{"formula": "gamma-Ge3N4", "xc": "r2SCAN", "magnetic moment [μB/atom]": 0.00}
{"formula": "Zr5N", "sg": "No. 15", "case": "NSP calculation", "xc": "r2SCAN", "ΔEf [eV/atom]": -0.68}
{"formula": "Pd4AuCd3", "sg": "Pmmm", "xc": "r2SCAN", "bulk modulus B0 [GPa]": 137}
{"formula": "Co3Ga2Al2", "sg": "No. 166", "xc": "r2SCAN", "shear modulus of elasticity [GPa]": 79, "elastic modulus (E) [GPa]": 198}
{"formula": "LiMg6ScO8", "sg": "No. 123", "xc": "r2SCAN", "bulk modulus B0 [GPa]": 164}
{"formula": "CuGa5Se8", "sg": "No. 111", "xc": "r²SCAN+rVV10", "shear modulus of elasticity [GPa]": 28, "elastic modulus (E) [GPa]": 71}
{"formula": "delafossite CoPtO2", "xc": "r²SCAN+rVV10", "bulk modulus B0 [GPa]": 273}
{"formula": "Ti5Nb3(001) surface", "sg": "No. 25", "xc": "r2SCAN", "remark": "on the second side of (001), with the saddle 0.22 eV below the gas", "r2SCAN E_act for surface dissociation of H2 (gas-phase initial state) [eV]": 0}
{"formula": "LiCeCuTe4", "sg": "P4/nmm", "xc": "r²SCAN+rVV10", "density ρ [g/cm³]": 6.36, "energy relative to competing phases [meV atom⁻¹]": 58, "E_coh [eV/atom]": 3.75, "density of states at the Fermi energy [per eV per atom]": 0.38}
{"formula": "Cu2HfSe3", "sg": "C2/m", "xc": "r²SCAN+rVV10", "density ρ [g/cm³]": 7.35, "energy relative to competing phases [meV atom⁻¹]": -1, "E_coh [eV/atom]": 4.69}
{"formula": "La5Ge2C2", "sg": "Pbam", "xc": "r²SCAN+rVV10", "maximum atomic magnetic moment μ_max [Bohr magnetons]": 0.15, "net magnetization [T]": 0.00, "unsigned degree of spin polarisation at EF [%]": 0.00, "min(E_non-FM) − EFM [meV per magnetic atom]": -8}
{"formula": "Sr5P8(021) surface", "sg": "No. 12", "xc": "r2SCAN", "surface energy γ [J/m2]": 0.73}
{"formula": "Cs7YbHg4Ge4Te16", "sg": "No. 1", "xc": "HSEsol", "magnetic moment [μB/atom]": 0.00}
{"formula": "K5CuSb2(0001) surface", "sg": "No. 166", "xc": "r2SCAN", "remark": "may be polar", "surface energy γ [J/m2]": 0.34}
{"formula": "Ti3Zn2N(221) surface", "sg": "No. 213", "xc": "r2SCAN", "molecular H2 adsorption energy (DFT, r2SCAN) [eV]": -0.36}
{"formula": "Ga4SnSb2Te", "sg": "I-42m", "xc": "r2SCAN", "magnetic moment [μB/atom]": 0.00}
{"formula": "Cu2Te2Se(1-10) surface", "sg": "No. 2", "xc": "r2SCAN", "work function [eV]": 4.92}
{"formula": "MoBe", "sg": "Cmcm", "case": "(150) surface", "xc": "r2SCAN", "surface energy γ [J/m2]": 3.50}
{"formula": "spinel CdMn2O4", "case": "neutral O vacancy (V_O)", "xc": "r2SCAN", "ΔM_tot per vacancy [Bohr magnetons]": 0.00}
{"formula": "scheelite LaNbO4", "xc": "r2SCAN", "optical dielectric constant": 4.33, "lowest zone-centre optical mode frequency [1/cm]": 88, "maximum zone-center phonon frequency with LO-TO splitting [1/cm]": 822}
{"formula": "Ag5Cd8", "sg": "I-43m", "xc": "r²SCAN+rVV10", "V/N [A^3/atom]": 18.9, "measured": "volume 19.00 Å³/atom (diffraction)"}
{"formula": "MoGa2(001) surface", "sg": "No. 70", "xc": "the study of adsorption in HSE06+D4 (starting from r²SCAN's structures)", "H adsorption energy (HSE06+D4) [eV]": -0.39, "S adsorption energy (HSE06+D4) [eV]": -1.78, "E_ads(H) − E_ads(S) (HSE06+D4) [eV]": 1.39}
{"formula": "Gd2C", "sg": "No. 166", "xc": "r²SCAN+rVV10", "maximum atomic magnetic moment μ_max [Bohr magnetons]": 7.09, "net magnetization [T]": 2.61, "unsigned degree of spin polarisation at EF [%]": 2, "min(E_non-FM) − EFM [meV per magnetic atom]": 42, "measured": "saturation moment per atom 5.2 μB (anti-CdCl2-type layered rhombohedral, single crystal, 2 K, vibrating sample magnetometry)"}
{"formula": "Sn2MoO6", "sg": "P42/mnm", "case": "(001) surface", "xc": "r2SCAN", "surface energy γ [J/m2]": 0.51}
{"formula": "Nd2Ga2Se(01-15) surface", "sg": "No. 166", "xc": "r2SCAN", "remark": "on (01−15), next to Ga and Nd", "r2SCAN E_act for H2_ads dissociation [eV]": 0.68, "r2SCAN E_act for surface dissociation of H2 (gas-phase initial state) [eV]": 0.511, "r2SCAN final-state (FS) energy of H2 split into neighbouring adsorbates [eV]": -0.60, "r²SCAN transition state energy for dissociative chemisorption of H2 [eV]": 0.51}
{"formula": "AgBi3Te5", "sg": "No. 156", "case": "neutral Te vacancy (V_Te)", "xc": "r²SCAN+rVV10", "ΔM_tot per vacancy [Bohr magnetons]": 0.00}
{"formula": "Cr2F5(101) surface", "sg": "No. 15", "xc": "r²SCAN+rVV10", "remark": "about 0.3 eV more on a face of like energy; a learned potential puts a cut that couldn't be used 0.12 J/m² lower", "χ (semilocal DFT) [eV]": 4.38, "ionization potential (semilocal DFT) [eV]": 5.13}
{"formula": "Ba7MgW8O32", "sg": "No. 1", "xc": "B3LYP", "static k value": 9.7}
{"formula": "B33 TiNi", "sg": "Cmcm", "xc": "r2SCAN", "density ρ [g/cm³]": 6.54, "energy relative to competing phases [meV atom⁻¹]": -32, "E_coh [eV/atom]": 5.07, "density of states at the Fermi energy [per eV per atom]": 0.38, "measured": "TiNi (phase not stated): density 6.45 g/cm³ (near-equiatomic alloy)"}
{"formula": "C49 TiGe2", "xc": "r2SCAN", "V/N [A^3/atom]": 16.1, "measured": "TiGe2 (Fddd): volume 15.97 Å³/atom (diffraction)"}
{"formula": "Y2Mo3O12", "sg": "No. 32", "xc": "r²SCAN+U", "density ρ [g/cm³]": 3.86, "energy relative to competing phases [meV atom⁻¹]": 8, "measured": "Y2Mo3O12 (tetragonal, P-421m): density 4.79 g/cm³"}
{"formula": "LiNb15N16", "sg": "No. 42", "xc": "r2SCAN", "shear modulus of elasticity [GPa]": 193, "elastic modulus (E) [GPa]": 481}